According to G0W0 with the Bethe-Salpeter equation (from r2SCAN), akimotoite (magnesium metasilicate) [R-3] has a lowest G₀W₀-BSE excitation energy at Q = 0 of 9.24 eV and a theoretical exciton binding energy included in the optical gap of 0.57 eV.

According to r2SCAN, Ti2V4Mo3C9 [P-6m2] has a formation enthalpy of -0.49 eV per atom.

At the r2SCAN+rVV10 level, Bi2Ga4O8(O2) [Pnma] shows a total magnetic moment per atom of 0.00 μB per atom.

At the r2SCAN level, Sr₂TiSiO₆ [C2] shows a density of 4.08 g/cm3, an energy above the lowest-energy combination of other phases of 92 meV per atom and an E_coh of 6.27 eV per atom.

At the r2SCAN level, Hf2SiO6 [C2/c] shows a total magnetic moment per atom of 0.00 μB per atom.

At the HSE06 level, GaAsSe [Pm] shows a theoretical electronic band gap of 1.63 eV.

At the r2SCAN level, Li3AlS2 [P-3m1] shows a theoretical minimum direct band gap of 1.61 eV.

At the r2SCAN+rVV10 level, the (310) surface of Bi2Mg10Te7 [C2] shows a surface energy per unit area of 0.52 J/m².

At the r2SCAN level, MgNiO₃ [R-3] shows a shear modulus of 102 GPa and a Young modulus of 258 GPa.

According to a fit to the RPA's screening (on r2SCAN's bands), LaF3 [Fm-3m] has a range-separation parameter of the model dielectric function of 1.51 Å⁻¹.

According to r2SCAN+rVV10, PbIn₂Te₄ [P4/nbm] has a theoretical electronic band gap of 0.49 eV.

According to r2SCAN, MnAl₃C₃ [R3m] has a total magnetic moment per atom of 0.00 μB per atom.

At the r2SCAN level, Li5RuO4 [C2/m] shows a bulk elastic modulus of 86 GPa.

According to r2SCAN+U, NiGeO₂ [P1] has an average volume per atom of 12.6 Å³/atom.

At the r2SCAN+U level, LuCuCo2O4 [P-3m1] shows a density of 6.66 g/cm3 and an energy above the lowest-energy combination of other phases of 15 meV per atom.

According to r2SCAN+U+rVV10, CoThCl₆ [C2/c] (remark: the magnetic order is undecided) has a largest local moment of 2.67 μB, a μ0M of 0.18 T and an energy of the lowest non-ferromagnetic order relative to the ferromagnetic state of 0.0 meV per magnetic atom.

At the r2SCAN level, Ca₂MnAl₃ [C2] shows a shear modulus of 44 GPa and a Young modulus of 104 GPa.

According to HSE06, orthorhombic silicon disulfide has a theoretical electronic band gap of 4.02 eV.

According to r2SCAN, B2 ScIr [Pm-3m] has a formation enthalpy of -1.12 eV per atom. As measured, it has a formation enthalpy of -179.4 kJ/mol (powder, direct synthesis calorimetry).

According to r2SCAN, Mg₂BeO₃ [Pmn2₁] has a theoretical minimum direct band gap of 5.29 eV.

According to r2SCAN, PrCoCH [P4₂/mmc] (remark: 4f moments left out) has a largest local moment of 0.96 μB, a μ0M of 0.00 T, a spin polarization ratio at the Fermi energy (absolute value) of 0.00 % and an energy of the lowest non-ferromagnetic order relative to the ferromagnetic state of -31 meV per magnetic atom.

According to r2SCAN+rVV10, potassium arsenide [P6₃/mmc] has a total magnetic moment per atom of 0.00 μB per atom.

At the r2SCAN+rVV10 level, Cu₃Ga₂P₄ [R3m] shows a total magnetic moment per atom of 0.00 μB per atom.

At the r2SCAN+rVV10 level, PdTe [P21/c] shows a formation enthalpy of -0.36 eV per atom. As measured, PdTe (kotulskite, P63/mmc) has a formation enthalpy of -37.7 kJ/mol (298.15 K).